According to r²SCAN+rVV10, tetragonal Al1 Ga1 Pd2 Sr1 (I-4m2) has a calculated E_gap of 0.00 eV.
According to HSE, tetragonal Al1 Fe1 Ga1 Rh3 (I4/mmm) has a calculated E_gap of 0.00 eV.
According to HSE, tetragonal Cu₂HgI₄ (+3% strain along the [001] axis, no transverse cell relaxation) has a calculated E_gap of 1.91 eV. Experiment gives Cu2HgI4 (I-42m) a band gap of 1.96 eV (film, optical measurement).
According to GGA-PBEsol, trigonal Cd1 Mg3 Se8 Zn4 (P3m1) (with the lattice vectors of Mg₃CdZn₄S₈) has a calculated E_gap of 1.36 eV.
According to HSE, monoclinic Ag2 Si1 Te3 (C2/c) has a calculated E_gap of 0.56 eV.
According to AM05, tetragonal Br1 I2 Li2 Na1 (I4/mmm) has a calculated E_gap of 3.98 eV.
According to HISS, Ag2HgSnS4 (I-42m) (+0.5% uniaxial strain along [001]) has a calculated E_gap of 1.55 eV. In the lab, unstrained Ag2HgSnS4 (orthorhombic) shows a band gap of 1.45 eV (77 K).
At the SCAN+rVV10 level, tetragonal C3 Ge5 (I-42m) shows a calculated E_gap of 0.40 eV.
According to PBEsol+SOC, CsMgAgTe2 (I-4m2) has a calculated E_gap of 1.31 eV.
According to HSE, HCdOF (Pnma) has a calculated E_gap of 3.73 eV.
According to r²SCAN+rVV10, tetragonal C2 Cr2 Sr1 (I4/mmm) (+1% biaxial (001) strain at constant perpendicular cell length) has a calculated E_gap of 0.00 eV.
At the LDA (VWN) level, α-AgGaO₂ (R-3m) shows a calculated E_gap of 0.66 eV. In the lab, AgGaO2 (R-3m) shows an optical gap of 2.4 eV (powder, optical onset).
According to r²SCAN+D4, LaO2 (I4/mmm) has a calculated E_gap of 0.00 eV.
At the SCAN level, rhombohedral Cd6 Mg1 Te7 (R3m) shows a calculated E_gap of 1.09 eV.
According to GGA-PBEsol, tetragonal Pt2 Rh1 Zn1 (I-4m2) has a calculated E_gap of 0.00 eV.
According to PBEsol+SOC, tetragonal Cl2 Cr1 O2 Sr2 (I4/mmm) (with the lattice vectors of Sr₂CoO₂Cl₂) has a calculated E_gap of 0.27 eV.